crystal	symmetry	case	functional	remark	result	measured
zinc-blende CdTe	F4̄3m	P = 4 GPa	DFT-LDA	-	effective mass of electrons 0.07 m₀	CdTe (F-43m) at ambient pressure: electron mass = 0.1 m_e (298 K)
SnCO₄	Cc	-	DFT (PBE)	-	Debye temperature from elastic constants 338.9 K	-
Fe₂CoCu	Cmcm	-	DFT (PBEsol)	-	average volume per atom 11.0 Å^3/atom	-
NaAuBr₂	R3̄m	-	HSE06@PBE	-	calculated Eg (direct) 2.005 eV	-
Ni3Pb2S2	R-3m	-	DFT (PBEsol)	-	average volume per atom 17.1 Å^3/atom	volume = 17.51 Å³/atom (diffraction)
Pb2HfSnO6	P4/m	-	SevenNet-0 (machine-learned potential)	without LO-TO splitting	highest Γ-point phonon frequency 719 cm^-1	-
ordered Ta₀.₅Nb₀.₅N	P6̄m2	+3% equibiaxial strain in (0001)	DFT (PBEsol)	-	average volume per atom 10.9 Å^3/atom	-
GdRu6GaGe5	P6mm	-	PBE+U	-	average volume per atom 16.0 Å^3/atom	-
Si₅Ge₇	P3	-	DFT (PBE)	-	calculated Eg (direct) 0.164 eV	-
InBNSb	P3m1	+2.4% equibiaxial strain in (0001)	PET-MAD-S 1.6 (machine-learned potential)	without LO-TO splitting	highest Γ-point phonon frequency 884 cm^-1	-
PbAl₂Te₄	I422	-	HSE06@PBE	-	calculated energy gap 1.45 eV	-
HfCo₆Ge₆	P6/mmm	-	DFT (PBEsol)	-	lattice parameter along the a axis 4.979 angstrom; unit-cell parameter c 7.685 angstrom; mass per unit volume 9.740 g cm⁻³; average distance from each atom to its closest neighbor 2.424 angstrom; minimum distance from Hf to its nearest neighbors 2.611 angstrom; maximum first-shell bond length around hafnium 3.141 angstrom	-